BiSeCl in Pnma, +1.12% shear strain between [010] and [001]; PBE+D3(BJ); computed min. direct gap: 1.728 eV
C, 2D sheet, uniaxial strain ε_yy = +1%, y in-plane and ⊥ shortest lattice vector; PBEsol; lowest zone-center optical phonon frequency (negative if imaginary): 875.5 cm-1
Ga5P3As2 in R3m, -4.5% [1-100] uniaxial strain; PET-OMat-S (machine-learned potential); total energy per atom referenced to zero strain: 16.12 meV atom⁻¹; uniaxial stress (tension positive): -5.182 GPa
cubic LaAlO3 in Pm-3m, +1.6% biaxial strain in the (001) plane; PBEsol; volume: 11 A^3/atom; vs measured: unstrained LaAlO3 (Pm-3m): volume 11.08 Å³/atom (diffraction)
LaTaO4 (lanthanum tantalum oxide) in P2/c, -0.5% [001] uniaxial strain; r²SCAN; unit-cell parameter a: 5.328 Å; unit-cell parameter b: 5.733 Å; unit-cell parameter c: 5.452 Å; mass per unit volume: 7.705 g/cc; avg. NN distance r_NN: 2.002 Å; minimum first-shell coordination distance d_min of Ta: 1.868 Å
InSbSe2Te, sheet; r2SCAN+rVV10 (remark: doubtful); ionization energy: 5.8 eV
Ba2PbSnO6 (barium lead tin oxide) in P4/mmm; PBE; volume: 15 A^3/atom
AgZn2Sn in F-43m; MACE-MPA-0 (machine-learned potential) (remark: without LO-TO splitting); highest Γ-point phonon frequency: 89 cm-1
Ni8In2Se in P4/mmm; PET-OMat-S (machine-learned potential); ΔE_f: -0.1 eV per atom
Co in Fm-3m; SevenNet-l3i5 (machine-learned potential); volume: 11 A^3/atom; vs measured: volume 11.17 Å³/atom (diffraction)
NaTl-type LiIn; PBEsol (remark: doubtful); mass per unit volume: 5.196 g/cc; vs measured: density 5.158 g/cm³ (single crystal, 293 K)
rutile-type WO2; PET-MAD-S 1.6 (machine-learned potential); volume: 11 A^3/atom; vs measured: WO2 (P21/c): volume 11.09 Å³/atom (diffraction)
rhombohedral Sb in R-3m, R-3m starting geometry; PBE (remark: doubtful); density of states N(E) averaged over approximately E_F ± 0.4 eV: 0.186 states/eV per atom
AgNbO3 in C2/m; PBEsol (remark: doubtful); β (conventional cell): 107.6 degrees
Nd3CoGe2 (neodymium cobalt germanide) in Pnma; PBE; volume: 24 A^3/atom
In2AlPAs2 in Cm; TPSS; volume: 26 A^3/atom
CsRbCl2 (cesium rubidium chloride) in P4/mmm; PBEsol (remark: doubtful); hole conductivity effective mass (directional harmonic mean): 1.268 m_e
GeSi5 in P3m1; LDA; ΔE_f: 0.0 eV per atom
Cu2GaScO4 (copper gallium scandium oxide) in P-3m1; MACE-MPA-0 (machine-learned potential); lowest zone-center optical phonon frequency (negative if imaginary): 51.18 cm-1
wurtzite GaP in P63mc, -1.5% biaxial strain in the (0001) plane; PET-MAD-S 1.6 (machine-learned potential); total energy per atom referenced to zero strain: 5.656 meV atom⁻¹; mean in-plane stress σ_∥ (positive = tensile): -3.069 GPa
TaSe2, sheet; LDA; density of states N(E) averaged over approximately E_F ± 0.2 eV: 0.614 states/eV per atom
SnO, sheet, -1.6% biaxial strain in its plane; PBEsol; ionization energy: 5.4 eV
Cd2MnTe3 (cadmium manganese telluride) in Cm, +3% [010] uniaxial strain; LDA (remark: doubtful); hole conductivity effective mass (directional harmonic mean): 0.827 m_e
rock-salt TiN; PBE; volume: 10 A^3/atom; vs measured: volume 9.51 Å³/atom (diffraction)
A-type Gd2O3; MACE-MPA-0 (machine-learned potential); lowest zone-center optical phonon frequency (negative if imaginary): 90.90 cm-1
CaMn2Ga2 in I4/mmm; MACE-MPA-0 (machine-learned potential); volume: 19 A^3/atom
ScRh3C in Pm-3m; SevenNet-l3i5 (machine-learned potential) (remark: without LO-TO splitting); highest Γ-point phonon frequency: 339 cm-1
InGa3O6 in Cm, at 4.5 GPa; PBEsol (remark: doubtful); hole conductivity effective mass (directional harmonic mean): 0.840 m_e
ScInAl2N4 (scandium indium aluminum nitride) in P1, ordered, space group P1, 67% unlike pairs; MS2 (remark: doubtful: it includes the strain energy of another functional's geometry); energy relative to the Pm ordering: -7.496 meV atom⁻¹
In2NP in P3m1; PBE; ΔE_f: 0.1 eV per atom
LaGdO2S in P3m1, -1.5% [11-20] uniaxial strain; MACE-MPA-0 (machine-learned potential); volume: 19 A^3/atom
WMoSeTe3 in P3m1, (0001)-plane biaxial strain: -2%; rev-vdW-DF2; computed min. direct gap: 0.903 eV